Computed values

[RPBE] Ga₃AlN₄ [Pm], -3% biaxial strain parallel to (001): calculated band gap = 2.51 eV [experiment: Al0.25Ga0.75N (alloy, amorphous): optical gap 4.1 eV (film, from transmission cutoff near 300 nm, UV-visible transmission)]
[PET-OMat-S (machine-learned potential)] TaMoCo4 [F-43m]: bulk modulus = 214 GPa
[PBEsol] ScVSn2 [Pmn21], no spin: volume = 20.3 Å³ per atom
[PBEsol] MgZrTa2O8 [P2]: volume = 11.6 Å³ per atom
[GFN1-xTB (tight binding)] GaAl₅PAs₅ [P3m1], -0.75% biaxial strain parallel to (0001): volume = 17.1 Å³ per atom
[HSE06@PBE] In₂SeS [Pm], +2.4% biaxial strain in (001), no Poisson relaxation: calculated band gap = 0.76 eV
[PET-MAD-S 1.6 (machine-learned potential)] SrZrPt2Bi2 [R3m], +1.5% biaxial strain in the (0001) plane: energy relative to the unstrained cell = 5.028 meV/atom, mean in-plane stress, positive in tension = 2.053 GPa
[PBEsol] CdAlInTe4 [I-4], at 3 GPa: lattice constant a = 5.969 Å, lattice constant c = 11.91 Å, density = 5.984 g/cm³, mean distance to the nearest neighbour = 2.652 Å, shortest distance from Cd to its first shell of neighbours = 2.776 Å, longest distance from Cd to its first shell of neighbours = 2.776 Å
[r2SCAN] GeSiN₂O [P2₁], -0.75% biaxial strain parallel to (100): volume = 12.7 Å³ per atom
[PET-OMAD-S (machine-learned potential)] Pb₃SiS₈ [R3̄m]: volume = 23.3 Å³ per atom
[r2SCAN] Ni₃Sn₂Sb₂ [C2/m], with the lattice vectors of Ni₃Sn₂Bi₂: calculated band gap = 0.00 eV
[MACE-MPA-0 (machine-learned potential)] TiHfC₂ [P4/mmm]: lowest optical phonon at the zone centre (negative if imaginary) = 196.6 cm⁻¹
[PBE] β-Li₃PO₄, +1.5% biaxial strain in (100), no Poisson relaxation: lowest optical phonon at the zone centre (negative if imaginary) = 155.5 cm⁻¹, mean electronic relative permittivity = 2.508, long-wavelength refractive index (mean over directions) = 1.584 [experiment: unstrained Li3PO4 (Pmn21): refractive index 1.567 (at 589 nm, greatest principal value, optical mineralogy)]
[PBEsol] ZnCdTe₂ [R3m]: density = 5.784 g/cm³, mean distance to the nearest neighbour = 2.679 Å, lattice constant a = 4.436 Å, lattice constant c = 21.89 Å, shortest distance from Cd to another atom = 2.776 Å
[rSCAN] B2 WMo: density of states within about 0.2 eV of the Fermi level = 0.498 states/eV per atom, mean Fermi velocity = 6.549 10⁵ m/s
[LDA] beta-Si₃N₄, initial space group P63/m: shear modulus (Hill average) = 120.5 GPa, Young's modulus (Hill average) = 311.0 GPa, elastic constant C11 = 416.9 GPa, elastic constant C12 = 195.1 GPa, elastic constant C13 = 111.2 GPa [experiment: shear modulus 126 GPa (β, ceramic, isotropic polycrystal), Young's modulus 310 GPa (β, ceramic, isotropic polycrystal), C11 438 GPa (β, gas-pressure sintered polycrystal, single-crystal constants derived from X-ray elastic constants via Kröner model, X-ray diffraction), C12 195 GPa (β, single crystal), C13 127 GPa (single crystal, Brillouin scattering)]
[PBE] VFeIrGe [F-43m], on the lattice of VFeCoGe: mean distance to the nearest neighbour = 2.487 Å, mean distance from the Ir site to its 8 nearest neighbours = 2.487 Å
[PBE] HfZrN2 [P4/mmm]: density of states within about 0.2 eV of the Fermi level = 0.320 states/eV per atom, mean Fermi velocity = 9.808 10⁵ m/s
[PBEsol] Au₄C₃ [R3̄m], at a pressure of 2.5 GPa: change in volume = -1.771 %
[r²SCAN+rVV10] Ga5InN6 [P3m1]: hole mass (harmonic mean over directions) = 0.600 m_e
[PBE] TiO₂ [P6₂22], -2% biaxial strain parallel to (101̄0): lowest optical phonon at the zone centre (negative if imaginary) = -48.89 cm⁻¹, mean electronic relative permittivity = 3.656, long-wavelength refractive index (mean over directions) = 1.912 [experiment: unstrained TiO2 (phase not stated): refractive index 2.7; unstrained TiO2 (rutile, P42/mnm): electronic permittivity 7.37 (weighted mean over directions)]
[PBEsol] NiFe [P-6m2]: volume = 10.8 Å³ per atom [experiment: NiFe (P4/mmm): volume 11.49 Å³/atom (diffraction)]
[PBEsol] AlBN₂ [P3m1]: mean electron mass = 0.49 electron masses
[PBE+D3(BJ)] Cd2Zn2S3Se [P3m1], +3.6% uniaxial strain along [1-100]: calculated band gap = 0.80 eV